compound	symmetry	system	functional	remark	result	experiment
hexagonal HfMoN2	P-6m2, no. 187	-4.5% (0001) biaxial strain	DFT (PBE)	-	min. optical phonon freq. at Γ (imag. as negative) -102.3 cm^-1	-
cubic silver hexafluorosilicate	Fm-3m, no. 225	-	PBEsol+D3	-	ΔH_f -2.31 eV atom⁻¹	-
B2 YRh	Pm-3m, no. 221	-	DFT (PBEsol)	-	cell volume per atom 19.4 A^3/atom	volume 19.77 Å³/atom (diffraction)
trigonal ordered Cd0.5Zn0.5Te	P3m1, no. 156	+0.8% (0001) biaxial strain	DFT (PBEsol)	-	out-of-plane strain ε_⊥ for the (0001) orientation -0.499 %	-
monoclinic Al2B4N5P	Cm, no. 8	-	rev-vdW-DF2	doubtful	hole conductivity effective mass (directional harmonic mean) 0.449 m₀	-
orthorhombic KLaHf2O6	Pmm2, no. 25	-	DFT (PBE)	doubtful	hole conductivity effective mass (directional harmonic mean) 2.180 m₀	-
Ga7P6As	R3m	-	PET-MAD-S 1.6 (machine-learned potential)	-	Hill-averaged shear modulus G_H 47.69 GPa; VRH-averaged elastic modulus E 118.2 GPa; C11 148.2 GPa; C12 44.16 GPa; C13 34.59 GPa; C33 158.4 GPa	-
alpha-titanium	P63/mmc, no. 194	+2.4% (0001) biaxial strain	DFT (PBEsol)	-	min. optical phonon freq. at Γ (imag. as negative) 135.3 cm^-1	-